tetragonal rutile tin dioxide | DFT-PBEsol (remark: doubtful: two programs disagree under PBEsol) | calculated band gap 1.01 eV [lab value: band gap = 3.5 eV (n-type electrode)]
A15 AlMo3 (Pm-3n), biaxial ε∥ = +1.5%, (111) plane | MGGAC | calculated band gap 0.00 eV [lab value: unstrained AlMo3 (Pm-3n): band gap = 0 eV (a metal, no gap)]
Ag2LiMg3 (P4/mmm) | MN12-SX | calculated band gap 0.00 eV
Al6As2NP3 (Pm) | DFT (LDA) (remark: doubtful: the gap is so narrow that the bands may be crossed or inverted) | calculated band gap 0.06 eV
F6HPd (C2/m), biaxial ε∥ = +0.75%, (001) plane | SG4 | calculated band gap 0.00 eV
Ca2ScMoO6 (C2/m) | DFT-r2SCAN | calculated band gap 0.00 eV
Sc2In2Al3N7 (Cm) | DD-RSH-CAM | calculated band gap 3.42 eV
wurtzite BeO (P63mc), -2.4% uniaxial strain along [1-100] | DFT-r2SCAN | calculated band gap 8.59 eV [lab value: unstrained BeO (wurtzite, P63mc): band gap = 10.59 eV]
MnCo4In3 (R-3m), +1.5% biaxial strain in the (0001) plane, other dimensions held | DFT-HSE06 | calculated band gap 0.00 eV
HfTaCSi (R3m) | DFT-PBEsol | calculated band gap 0.00 eV
LiSnNO (Pmmn) | DFT-HSE06 | calculated band gap 2.38 eV
rock-salt cadmium oxide, biaxial ε∥ = -1.6%, (001) plane | r2SCAN+D4 | calculated band gap 0.00 eV [lab value: CdO (Fm-3m): optical gap = 2.29 eV (polycrystal, direct, Burstein-shifted, electron concentration 0.9 to 1.6e20 cm-3, photocurrent quantum yield spectra)]
Ac2F2SeTe (P-3m1) | DFT-HSE06 | calculated band gap 2.27 eV
PbSnTe2 (P4/mmm) | DFT-HSE06 | calculated band gap 0.31 eV
AsGeNiZr (P4/nmm), under 2 GPa pressure | TASK | calculated band gap 0.00 eV
AuCu2InSe4Ti (P-42m) | DFT-HSE06 | calculated band gap 1.94 eV